At the optB86b-vdW level, wurtzite CdS shows an isotropic shear modulus of 15.4 GPa, an isotropic Young's modulus of 42.3 GPa, an isotropic Poisson's ratio of 0.378, an elastic constant C11 of 79.5 GPa, an elastic constant C12 of 50.4 GPa and an elastic constant C13 of 43.1 GPa. Experiment gives CdS (P63mc) a shear modulus of 15 GPa (hexagonal, 293 K, polycrystal average from single-crystal data), a Young's modulus of 42 GPa (hexagonal, 293 K, polycrystal average from single-crystal data), a Poisson's ratio of 0.364 (isotropic average of measured elastic constants), a C11 of 81 GPa (hexagonal, single crystal), a C12 of 52.1 GPa (hexagonal (6mm), single crystal) and a C13 of 46.4 GPa (hexagonal (6mm), single crystal).

According to revPBE, geikielite (MgTiO3) (R-3) has an isotropic shear modulus of 79.6 GPa, an isotropic Young's modulus of 203 GPa, an isotropic Poisson's ratio of 0.275, an elastic constant C11 of 297 GPa, an elastic constant C12 of 123 GPa and an elastic constant C13 of 71.7 GPa.

At the BEEF-vdW level, CrOCl (Pmmn) shows an isotropic shear modulus of 25.0 GPa, an isotropic Young's modulus of 61.9 GPa, an isotropic Poisson's ratio of 0.238, an elastic constant C11 of 158 GPa, an elastic constant C12 of 32.0 GPa and an elastic constant C13 of 11.0 GPa.

According to PBEsol, Cr3Si (Pm-3n) has an isotropic shear modulus of 167 GPa, an isotropic Young's modulus of 414 GPa, an isotropic Poisson's ratio of 0.242, an elastic constant C11 of 519 GPa, an elastic constant C12 of 142 GPa and an elastic constant C13 of 142 GPa. In the lab, it shows a shear modulus of 137 GPa, a Young's modulus of 350 GPa, a Poisson's ratio of 0.286, a C11 of 416 GPa and a C12 of 98.7 GPa.

According to r²SCAN0, FeSiO3 (Pbca) has an isotropic shear modulus of 58.2 GPa, an isotropic Young's modulus of 146 GPa, an isotropic Poisson's ratio of 0.251, an elastic constant C11 of 162 GPa, an elastic constant C12 of 65.9 GPa and an elastic constant C13 of 40.3 GPa. Measurements on FeSiO3 (Pbca) find a shear modulus of 52 GPa (295 K, Voigt-Reuss-Hill average of measured elastic constants) and a Poisson's ratio of 0.28 (295 K, Voigt-Reuss-Hill average of measured elastic constants).

At the optB88-vdW level, NaCl-type LiI shows an isotropic shear modulus of 14.2 GPa, an isotropic Young's modulus of 35.0 GPa, an isotropic Poisson's ratio of 0.234, an elastic constant C11 of 38.4 GPa, an elastic constant C12 of 13.6 GPa and an elastic constant C13 of 13.6 GPa. In experiments on it, the shear modulus is 10.89 GPa (rock salt, single crystal, 295 K, Hill average of single-crystal constants, ultrasonic pulse), the Young's modulus is 27.45 GPa (NaCl structure, polycrystal, 298 K, Voigt-Reuss-Hill average of single-crystal constants, from single-crystal elastic constants), the Poisson's ratio is 0.261 (rock salt, single crystal, 295 K, Hill average of single-crystal constants, ultrasonic pulse), the C11 is 28.5 GPa (NaCl type, 298 K, adiabatic) and the C12 is 14.21 GPa (NaCl structure, single crystal, 298 K, adiabatic, ultrasonic).

According to vdW-DF2, fluorite-type BaF2 has an isotropic shear modulus of 23.0 GPa, an isotropic Young's modulus of 60.4 GPa, an isotropic Poisson's ratio of 0.315, an elastic constant C11 of 85.6 GPa, an elastic constant C12 of 38.8 GPa and an elastic constant C13 of 38.8 GPa. Experimentally, it has a shear modulus of 25.1 GPa (fluorite), a Young's modulus of 65.4 GPa (298 K, Hill average of single-crystal elastic constants), a Poisson's ratio of 0.31 (fluorite), a C11 of 91.99 GPa (single crystal, 298 K) and a C12 of 41.57 GPa (single crystal, 298 K).

According to PBE0, Cu6Sn5 (C2/c) has an isotropic shear modulus of 51.5 GPa, an isotropic Young's modulus of 129 GPa, an isotropic Poisson's ratio of 0.254, an elastic constant C11 of 158 GPa, an elastic constant C12 of 56.0 GPa and an elastic constant C13 of 49.7 GPa. Experiment gives it a shear modulus of 35.9 GPa (ultrasonic pulse-echo), a Young's modulus of 112.3 GPa (nanoindentation) and a Poisson's ratio of 0.31 (ultrasonic pulse-echo).

At the r²SCAN+rVV10 level, Cu3SbSe4 (I-42m) shows an isotropic shear modulus of 23.3 GPa, an isotropic Young's modulus of 62.8 GPa, an isotropic Poisson's ratio of 0.348, an elastic constant C11 of 88.7 GPa, an elastic constant C12 of 59.4 GPa and an elastic constant C13 of 59.1 GPa. Experimentally, Cu3SbSe4 (I-42m) has a shear modulus of 19 GPa (298 K), a Young's modulus of 53 GPa (298 K) and a Poisson's ratio of 0.3 (polycrystal, 96.6% dense, 295 K, from measured sound velocities).

At the optB88-vdW level, BaTiSi3O9 (P-6c2) shows an isotropic shear modulus of 57.3 GPa, an isotropic Young's modulus of 148 GPa, an isotropic Poisson's ratio of 0.287, an elastic constant C11 of 186 GPa, an elastic constant C12 of 66.9 GPa and an elastic constant C13 of 81.4 GPa.

At the HSE06+D3 level, wurtzite GaN (P63mc) shows an isotropic shear modulus of 116 GPa, an isotropic Young's modulus of 295 GPa, an isotropic Poisson's ratio of 0.265, an elastic constant C11 of 378 GPa, an elastic constant C12 of 144 GPa and an elastic constant C13 of 105 GPa. Experiment gives it a shear modulus of 118 GPa, a Young's modulus of 294 GPa, a Poisson's ratio of 0.18 (single crystal, 298 K), a C11 of 390 GPa (wurtzite, single crystal, bulk), a C12 of 145 GPa (single crystal, 300 K) and a C13 of 106 GPa (wurtzite).

At the r²SCANh level, Cs2W3O9(TeO3) (P63) shows an isotropic shear modulus of 29.4 GPa, an isotropic Young's modulus of 75.4 GPa, an isotropic Poisson's ratio of 0.281, an elastic constant C11 of 158 GPa, an elastic constant C12 of 67.4 GPa and an elastic constant C13 of 29.9 GPa.

At the BEEF-vdW level, Ti2GeC MAX phase (P6_3/mmc) shows an isotropic shear modulus of 107 GPa, an isotropic Young's modulus of 260 GPa, an isotropic Poisson's ratio of 0.218, an elastic constant C11 of 282 GPa, an elastic constant C12 of 74.4 GPa and an elastic constant C13 of 95.6 GPa.

At the r²SCAN+D3 level, GaV4S8 (F-43m) shows an isotropic shear modulus of 53.6 GPa, an isotropic Young's modulus of 133 GPa, an isotropic Poisson's ratio of 0.244, an elastic constant C11 of 146 GPa, an elastic constant C12 of 57.4 GPa and an elastic constant C13 of 57.4 GPa.

According to vdW-DF3-opt2, ferroelectric LiNbO3 (R3c) has an isotropic shear modulus of 67.6 GPa, an isotropic Young's modulus of 170 GPa, an isotropic Poisson's ratio of 0.257, an elastic constant C11 of 204 GPa, an elastic constant C12 of 63.2 GPa and an elastic constant C13 of 70.6 GPa. Experiment gives it a shear modulus of 68 GPa, a Young's modulus of 170 GPa, a Poisson's ratio of 0.261 (trigonal, single crystal, 298 K, Hill average of single-crystal constants, adiabatic, ultrasonic pulse), a C11 of 203 GPa (trigonal, 298 K), a C12 of 53 GPa (trigonal, single crystal, 298 K) and a C13 of 68.11 GPa (296 K, ultrasonic velocities).

At the PBEsol level, hexagonal close-packed Mg shows an isotropic shear modulus of 19.1 GPa, an isotropic Young's modulus of 49.0 GPa, an isotropic Poisson's ratio of 0.283, an elastic constant C11 of 63.5 GPa, an elastic constant C12 of 28.5 GPa and an elastic constant C13 of 21.7 GPa. Experiment gives Mg (P63/mmc) a shear modulus of 17 GPa (approximate engineering value), a Young's modulus of 43.6 GPa, a Poisson's ratio of 0.28 (hcp, 298 K), a C11 of 59.5 GPa (hcp), a C12 of 25.61 GPa (hcp, single crystal, 300 K) and a C13 of 21.7 GPa (hexagonal, single crystal, 293 K, ultrasonic).